PBEsol gives Na₃Y₃Se₅S (No. 8) (at a pressure of 2 GPa) a volume per atom of 23 Å³ per atom. rev-vdW-DF2 predicts that PbZnSe₂ (No. 187) has a cell parameter a of 4.057 Å, a lattice parameter c of 17.46 Å, a volumetric mass density of 5.745 g cm⁻³ and a mean NN distance of 2.596 Å. HSE03 predicts that Sc5InN6 (P2/m) has a calculated minimum direct band gap of 1.336 eV. optB88-vdW gives Sr₂Ge₂As₃Cl₃ (No. 8) (remark: doubtful: it includes the strain energy of another functional's geometry) a heat of formation of -1.1 eV per atom. When TiFe2 (P63/mmc) is measured, the ordered moment is 1.4 μB (for Fe, the largest, on the 6h site, at 4 K). WC predicts that C14 TiFe₂ has a mean density of states in a window of roughly ±0.4 eV centred on EF of 1.296 states/eV per atom, a degree of spin polarisation around EF of -10.22 % and a largest local spin magnetic moment μ_spin of 0.893 μ_B. MACE-MPA-0 (machine-learned potential) predicts that Ga₇AlN₂As₆ (No. 160) has a softest optical mode frequency at q = 0 (negative if unstable) of 29.94 cm⁻¹. r2SCAN gives Pb₂CGe (No. 115) a mean density of states in a window of roughly ±0.2 eV centred on EF of 0.275 states/eV per atom and an average electron speed at the Fermi level of 4.467 10⁵ m/s. PBEsol gives La₂TiInO₆ (No. 123) a heat of formation of -2.8 eV per atom.